We ran GGA-PBEsol on gallium phosphide (GaP) (space group F-43m, no. 216) (lattice parameters set to GaAs values) and found that its calculated energy band gap is 0.84 eV. When unstrained GaP (zincblende, F-43m) is measured, the band gap is 2.3 eV (300 K).
When a nanosheet of NbWTaS6 is calculated with LDA, the calculated energy band gap is 0.00 eV.
When Ca2SrTi3O9 (space group Amm2, no. 38) is calculated with vdW-DF-cx, the calculated energy band gap is 2.15 eV.
We ran HSE06@PBE on GaBP2 (space group P-4m2, no. 115) (Pmm2 configuration, 67% heteroatomic pairs) and found that its calculated energy band gap is 1.09 eV.
When ordered ScTe0.5Se0.5 (space group P3m1, no. 156) is calculated with rev-vdW-DF2, the calculated energy band gap is 0.00 eV.
We ran SCAN on Pd4GeSi (space group P-6m2) (at 1.5 GPa) and found that its calculated energy band gap is 0.00 eV.
When ordered W0.5Mo0.5S1.5Te0.5 (space group P3m1, no. 156) is calculated with GW (G₀W₀@PBE), the calculated energy band gap is 0.71 eV.
We ran GGA-PBEsol on CeRhCd2In3 (space group P-4m2, no. 115) and found that its calculated energy band gap is 0.00 eV.
When zirconium silicon sulfide (ZrSiS) (space group P4/nmm, no. 129) (-1.2% isotropic strain within the (001) plane) is calculated with GGA-PBE, the calculated energy band gap is 0.00 eV. In experiments on unstrained ZrSiS (tetragonal layered, P4/nmm), the band gap is 0 eV (metallic, no gap).
We ran optB88-vdW on NaNbO2 (space group P3m1, no. 156) and found that its calculated energy band gap is 0.00 eV.
We ran PBE+D3(BJ) on SmSI-type hafnium nitride chloride (+2.4% (0001) biaxial strain, out-of-plane dimension fixed) and found that its calculated energy band gap is 2.22 eV. When unstrained HfNCl (β, R-3m) is measured, the band gap is 3.5 eV (indirect, approximate).
We ran WC on cesium auride (CsAu) (space group Pm-3m, no. 221) (lattice parameters set to RbAu values) and found that its calculated energy band gap is 0.85 eV. As measured, unstrained CsAu (Pm-3m) has an optical gap of 2.6 eV (optical absorption).
When ordered Sn0.3Ge0.1Si0.6 (space group R3m, no. 160) is calculated with HSE, the calculated energy band gap is 0.31 eV.
When Sr3Ti2ZrO9 (space group P4/mmm, no. 123) is calculated with r²SCAN, the calculated energy band gap is 2.16 eV.
We ran mBJ on ordered Cd0.5Hg0.5S (space group Cm, no. 8) and found that its calculated energy band gap is 1.54 eV.
When Nb3ReS4Se4 (space group P3m1) (+1% biaxial strain in the (0001) plane) is calculated with rev-vdW-DF2, the calculated energy band gap is 0.00 eV.
When Cs2ClBr (space group P4/mmm) (-3% biaxial strain in the (001) plane) is calculated with HSE, the calculated energy band gap is 6.34 eV.
We ran r²SCAN on ordered CuIn0.75Al0.25O2 (space group P2/m, no. 10) (under uniaxial strain of -0.5% in the [001] direction) and found that its calculated energy band gap is 0.91 eV.
When Hf2NbTi5Si8 (space group Pmm2, no. 25) (-1.2% isotropic strain within the (010) plane) is calculated with GGA-PBEsol, the calculated energy band gap is 0.00 eV.
When a sheet of Li3AlGa2S6 is calculated with HSE, the calculated energy band gap is 3.90 eV.
When Ni3Sn2Sb2 (space group Cm, no. 8) (-2% isotropic strain within the (001) plane) is calculated with GGA-PBE, the calculated energy band gap is 0.00 eV.
When Ba3SrSi8 (space group R32) is calculated with r²SCAN (remark: doubtful: the gap is so narrow that the bands may be crossed or inverted), the calculated energy band gap is 0.10 eV.
We ran HSE06@PBE on sinoite (disilicon dinitride oxide) (under uniaxial strain of +1% in the [001] direction) and found that its calculated energy band gap is 6.32 eV.
When Ca2TiSnO6 (space group P4/mmm, no. 123) (lattice parameters set to Sr2TiSnO6 values) is calculated with r²SCAN, the calculated energy band gap is 2.20 eV.
We ran GGA-PBEsol on ordered Zr0.5Ti0.5Mo2N3 (space group P-3m1, no. 164) (+2.25% isotropic strain within the (0001) plane) and found that its calculated energy band gap is 0.00 eV.
When RbMoRuAs2 (space group I-4m2, no. 119) is calculated with r²SCAN, the calculated energy band gap is 0.00 eV.
When zinc metasilicate (ZnSiO3) (space group Cm, no. 8) is calculated with GGA-PBE, the calculated energy band gap is 0.78 eV.
When GaScN2 (space group Cm) (on the lattice of GaAlN2) is calculated with GGA-PBE, the calculated energy band gap is 3.13 eV.
When AlInGa2S6 (space group R3) (-1.5% uniaxial strain along [11-20]) is calculated with r²SCAN, the calculated energy band gap is 1.65 eV.
When Nb2S5 (space group P2/m, no. 10) (at 3 GPa) is calculated with rev-vdW-DF2, the calculated energy band gap is 0.00 eV.
We ran GGA-PBEsol on ordered Ta0.5Nb0.5VO5 (space group Pm, no. 6) and found that its calculated energy band gap is 1.65 eV.
When SiMoN2Cl4 (space group Amm2) is calculated with LDA, the calculated energy band gap is 1.58 eV.